{"compound": "LiCuGa2Se4", "space_group": "I-42m, #121", "method": "MS2", "calculated minimum direct band gap [eV]": 0.824}
{"compound": "Mg3Ca", "space_group": "Pm-3m, #221", "system": "same cell size and shape as Mg3Y", "method": "DFT-PBEsol", "avg. NN distance r_NN [Å]": 3.272, "⟨d⟩ from the Ca site to its 12 NNs [Å]": 3.272}
{"compound": "La2Pt4ZnAg3", "space_group": "C222, #21", "system": "-1% biaxial strain parallel to (100)", "method": "SevenNet-l3i5 (machine-learned potential)", "remark": "without LO-TO splitting", "highest phonon wavenumber at q = 0 (without LO–TO splitting) [cm⁻¹]": 180}
{"compound": "Hf2ZrNbN4", "space_group": "P-6m2, #187", "method": "PET-MAD-S 1.6 (machine-learned potential)", "Hill-averaged shear modulus G_H [GPa]": 178.0, "Hill-averaged Young's modulus [GPa]": 424.9, "C11 [GPa]": 480.4, "C12 [GPa]": 117.2, "C13 [GPa]": 86.96, "C33 [GPa]": 535.7}
{"compound": "HfPdCoSi2", "space_group": "I-4m2, #119", "method": "r²SCAN-L", "calculated energy gap [eV]": 0.00}
{"compound": "Ta3Ru", "space_group": "Fm-3m, #225", "method": "DFT-HSE06", "near-Fermi-level density of states (DOS, window half-width ≈ 0.2 eV) [states/eV per atom]": 0.520, "average Fermi velocity [10⁵ m/s]": 5.375}
{"compound": "InGaAlN3", "space_group": "P3m1", "system": "at 10 GPa", "method": "DFT-r2SCAN", "ΔV/V [%]": -5.011}
{"compound": "Ag2ZnSiO4", "space_group": "I-42m", "method": "r²SCAN+rVV10", "ΔE_f [eV atom⁻¹]": -1.60}
{"compound": "Mg2Hg2SSeTe2", "space_group": "Cmm2, #35", "method": "TASK", "calculated energy gap [eV]": 1.37}
{"compound": "Cu2InAuSn2", "space_group": "P-4m2, #115", "method": "DFT-PBEsol", "ΔE_f [eV atom⁻¹]": -0.04}
{"compound": "NbWS2Te2", "space_group": "P3m1", "method": "rVV10", "remark": "without LO-TO splitting", "highest phonon wavenumber at q = 0 (without LO–TO splitting) [cm⁻¹]": 354}
{"compound": "Cs3NbSe3Te", "space_group": "R3m", "method": "DFT-PBEsol", "harmonic mean of the directional hole effective masses [mₑ]": 1.522, "Hill-averaged shear modulus G_H [GPa]": 5.69, "Hill-averaged Young's modulus [GPa]": 14.89, "C11 [GPa]": 15.34, "C12 [GPa]": 7.95, "C13 [GPa]": 13.61}
{"compound": "Mg3Rh3Ge", "space_group": "R-3m, #166", "method": "PET-MAD-S 1.6 (machine-learned potential)", "bulk modulus K [GPa]": 115}
{"compound": "La3ScS4", "space_group": "Pm-3m, #221", "method": "r²SCAN-L", "calculated energy gap [eV]": 0.00}
{"compound": "CdTi2C", "space_group": "R3m, #160", "method": "HSE12", "mean atomic volume [Å³/atom]": 14.8}
{"compound": "VNi2", "space_group": "Cmcm, #63", "system": "same cell size and shape as NbNi2", "method": "DFT (LDA)", "calculated energy gap [eV]": 0.00}
{"compound": "In4BP5", "space_group": "R3m, #160", "method": "DFT-HSE06", "ΔE_f [eV atom⁻¹]": -0.08}
{"compound": "In2Al2P3As", "space_group": "P-4m2, #115", "system": "+1.5% axial strain in the [110] direction", "method": "mBEEF", "mean atomic volume [Å³/atom]": 23.7}
{"compound": "MgBiO3", "space_group": "R-3, #148", "system": "+1% biaxial strain parallel to (10-10)", "method": "DFT-HSE06", "remark": "without LO-TO splitting", "highest phonon wavenumber at q = 0 (without LO–TO splitting) [cm⁻¹]": 610}
{"compound": "CoPtMn", "space_group": "Imm2, #44", "method": "DFT-PBEsol", "remark": "doubtful; without LO-TO splitting", "highest phonon wavenumber at q = 0 (without LO–TO splitting) [cm⁻¹]": 244}
{"compound": "Ti2RuSi2", "space_group": "Immm", "system": "+0.8% biaxial strain in the (001) plane", "method": "DFT-HSE06", "near-Fermi-level density of states (DOS, window half-width ≈ 0.2 eV) [states/eV per atom]": 0.512, "strain energy E_s [meV per atom]": 3.026, "half-trace of the in-plane stress tensor (compression negative) [GPa]": 3.879}
{"compound": "TiV2MoS6", "space_group": "R3, #146", "method": "DFT-r2SCAN", "lowest Γ-point phonon frequency excluding acoustic modes (imaginary reported as negative) [cm⁻¹]": 52.46}
{"compound": "ZrNi2Cu", "space_group": "P4/mmm, #123", "method": "DFT-PBEsol", "ΔE_f [eV atom⁻¹]": -0.25}
{"compound": "MgCdZn3S5", "space_group": "R3m, #160", "system": "-2% axial strain in the [1-100] direction", "method": "MACE-MPA-0 (machine-learned potential)", "mean atomic volume [Å³/atom]": 21.8}
{"compound": "Cu3Au-type PdCu3", "system": "under 3 GPa pressure", "method": "DFT (LDA)", "mean atomic volume [Å³/atom]": 11.7, "measured": "PdCu3 (Pm-3m) at ambient pressure: volume 12.56 Å³/atom (diffraction)"}
{"compound": "CdMnSe2", "space_group": "Pmm2, #25", "method": "DFT-PBEsol", "remark": "not the ground state", "Hill-averaged shear modulus G_H [GPa]": 13.82, "Hill-averaged Young's modulus [GPa]": 38.23, "max. atomic spin moment m_s [μB]": 4.354, "Poisson's ratio (Voigt–Reuss–Hill average)": 0.383, "polycrystalline P-wave velocity [km s⁻¹]": 3.767, "transverse sound velocity v_t of the polycrystalline aggregate [km s⁻¹]": 1.639}
{"compound": "MgS", "space_group": "P42/mnm, #136", "system": "under 6 GPa pressure", "method": "PET-OMat-S (machine-learned potential)", "mean phonon thermal conductivity κ_ph at a temperature of 300 K [W m⁻¹ K⁻¹]": 29.63, "isotopically pure lattice thermal conductivity κ_pure at room temperature, averaged over x, y and z [W m⁻¹ K⁻¹]": 31.49}
{"compound": "Cu3SbS2Te2", "space_group": "Cmm2, #35", "system": "same cell size and shape as Cu3VS2Te2", "method": "DFT-PBEsol", "near-Fermi-level density of states (DOS, window half-width ≈ 0.2 eV) [states/eV per atom]": 0.344}
{"compound": "Mg3SnS4", "space_group": "P4/mmm, #123", "method": "HSE12s", "remark": "without LO-TO splitting", "highest phonon wavenumber at q = 0 (without LO–TO splitting) [cm⁻¹]": 321}
{"compound": "MgPb2SSe2", "space_group": "P3m1", "method": "DFT-r2SCAN", "average electron effective mass [mₑ]": 0.27}
{"compound": "ordered Hg0.8Mg0.2S", "space_group": "R-3m, #166", "method": "DFT-r2SCAN", "remark": "without LO-TO splitting", "highest phonon wavenumber at q = 0 (without LO–TO splitting) [cm⁻¹]": 265}
{"compound": "AuCu5", "space_group": "P4/mmm, #123", "method": "DFT-HSE06", "calculated energy gap [eV]": 0.00}